DFT results

Compound; Symmetry; Case; Functional; Remark; Result; experimental value
Pb2SnCd2Se5; R3m; -; DFT (LDA); -; atomic volume 25 A^3/atom; -
beta-quartz SiO2; -; biaxially strained by -2.4% in the (10-10) plane; PET-OMat-S (machine-learned potential); -; atomic volume 14 A^3/atom; unstrained SiO2 (P6222): volume = 13.23 Å³/atom (diffraction)
SiGe3; P-4m2; -; GLLB-SC; -; calculated VBM–CBM gap 0.5 eV; -
K2NaCl3; P-3m1; biaxially strained by +2.4% in the (0001) plane; HSE06@PBE; -; calculated VBM–CBM gap 6.1 eV; -
HfSiO4; Cmmm; on the lattice of HfGeO4; DFT (LDA); -; "softest optical mode frequency at q = 0 (negative if unstable) 158.7 1/cm; average high-frequency dielectric constant 4.408; zero-frequency electronic refractive index (directional average) 2.100"; unstrained HfSiO4 (phase not stated): electronic permittivity = 3.8
Ta2MoVC4; C2/m; biaxially strained by +2% in the (001) plane; DFT-PBEsol; -; "electronic DOS in a window of about ±0.2 eV centered on the Fermi energy 0.415 states/eV per atom; strain energy Es 16.08 meV per atom; average in-plane stress (tensile positive) 12.79 GPa"; -
SnSb2O6; R3; +1.5% uniaxial strain along [11-20], other dimensions held; DFT (LDA); -; calculated VBM–CBM gap 1.2 eV; -
orthorhombic PtSi; -; biaxially strained by -1.5% in the (001) plane; PET-OMat-S (machine-learned potential); -; atomic volume 15 A^3/atom; unstrained PtSi (Pnma): volume = 14.95 Å³/atom (diffraction)
CaCu2P2; I4/mmm; in the unit cell of CaPd2P2; DFT (r2SCAN); -; "nearest-neighbor distance averaged over all atoms 2.536 Å; mean bond length between the Cu site and its 4 nearest neighbours 2.423 Å"; -
BaSb2; C2/m; -; DFT (LDA); doubtful: it includes the strain energy of another functional's geometry; formation energy -0.7 eV/atom; -
cubic CsO4Cl; F-43m; -1% uniaxial strain along [110]; DFT-PBE; -; atomic volume 22 A^3/atom; unstrained CsO4Cl (F-43m): volume = 21.01 Å³/atom (diffraction)
Ti3Se5S; -; sheet, +1.5% biaxial strain in its plane; DFT-PBE; -; "electronic DOS in a window of about ±0.2 eV centered on the Fermi energy 0.206 states/eV per atom; strain energy Es 3.239 meV per atom; average in-plane stress σ2D (+ tensile, − compressive) 1.186 N/m"; -
MgCu2SiO4; P-3m1; 2 GPa; DFT-PBE; doubtful; electronic DOS in a window of about ±0.2 eV centered on the Fermi energy 0.337 states/eV per atom; -
NbW3S8; -; 2D sheet, uniaxial ε = +2.4% along the shortest lattice translation; DFT-PBEsol; -; WF 5.8 eV; -
AlWMo2; P2/m; -0.8% biaxial strain in the (100) plane; DFT (r2SCAN); -; atomic volume 15 A^3/atom; -
antiperovskite Sc3BIn; Pm-3m; -; DFT (LDA); -; electronic DOS in a window of about ±0.2 eV centered on the Fermi energy 0.979 states/eV per atom; -